{"formula": "epsilon-Bi₂O₃", "sg": "Pccn", "xc": "DFT (r2SCAN)", "calculated bandgap energy [eV]": 2.65, "expt.": "Bi2O3 (phase not stated): band gap = 2.8 eV (300 K, direct)"}
{"formula": "CdAgCu", "sg": "Imma", "case": "-2% biaxial strain in the (010) plane", "xc": "MACE-MPA-0 (machine-learned potential)", "V/N [Å³/atom]": 17.3}
{"formula": "ZrTiCu2", "sg": "Amm2", "xc": "PET-OMAD-S (machine-learned potential)", "polycrystalline shear modulus in the Voigt-Reuss-Hill approximation [GPa]": 25.35, "modulus of elasticity (Hill average) [GPa]": 71.17, "Poisson's ratio (Voigt–Reuss–Hill average)": 0.404, "polycrystalline longitudinal sound velocity [km s⁻¹]": 4.674, "speed of sound (shear waves, polycrystal) [km s⁻¹]": 1.880, "Debye temperature derived from elastic moduli [K]": 254.8}
{"formula": "tetragonal WSi2", "sg": "I4/mmm", "case": "-2.25% uniaxial strain along [100]", "xc": "WC", "V/N [Å³/atom]": 13.3, "expt.": "unstrained WSi2 (I4/mmm): volume = 13.48 Å³/atom (diffraction)"}
{"formula": "Os₂LiNa₂O₆", "sg": "R3̄", "xc": "AM05", "net spin moment [μ_B/atom]": 0.05}
{"formula": "Al₄Cu₂NiPt", "sg": "Pmmm", "case": "-3% isotropic strain within the (001) plane", "xc": "PET-OMat-S (machine-learned potential)", "strain-induced change in total energy [meV/atom]": 6.337, "average in-plane stress (tensile positive) [GPa]": -2.346}
{"formula": "ZnK₄P₂", "sg": "R3̄m", "xc": "DFT (PBE)", "calculated E_g^dir [eV]": 1.015}
{"formula": "HCoO₂", "sg": "Pnnm", "xc": "r²SCAN+rVV10", "calculated bandgap energy [eV]": 1.25}